DFT results

When GaVS2Se2 [#115] (-3% (001) biaxial strain) is calculated with PBE+D3(BJ), the strain along the (001) plane normal is 1.988 %. We ran MACE-MPA-0 (machine-learned potential) on WRuIrCo [Pmmm] (-0.75% uniaxial strain along [100]) and found that its lowest zone-center optical phonon frequency (negative if imaginary) is 114.1 1/cm. When Cr3Si-type V3Ge (-4.5% (001) biaxial strain, out-of-plane dimension fixed) is calculated with PET-OMAD-S (machine-learned potential), the energy difference ΔE with respect to the unstrained lattice is 75.97 meV per atom and the mean in-plane stress σ_∥ (positive = tensile) is -23.37 GPa. When Mo4SSe3Te4 [P3m1] is calculated with DFT (LDA), the average volume per atom is 21.8 Å^3/atom. When beta-Si3N4 [#176] (initially P63/m) is calculated with PET-OMAD-S (machine-learned potential), the ΔE (vs. I-43d phase) is -80.62 meV per atom. When Sn3PO4F3 [#146] (uniaxial strain ε = +1.6% along [1-100]) is calculated with DFT-PBE, the energy difference ΔE with respect to the unstrained lattice is -0.003 meV per atom and the uniaxial stress (tension positive) is 0.275 GPa. When CrMo3O12 [#6] (uniaxial strain ε = +1% along [010]) is calculated with rVV10, the mean transverse strain ε_trans is -0.504 %. When unstrained P3N5 (Imm2) is measured, the volume is 9.25 Å³/atom (diffraction). We ran optB88-vdW on γ-P3N5 [#44] (uniaxial strain ε = -2.4% along [001]) and found that its average volume per atom is 9.3 Å^3/atom.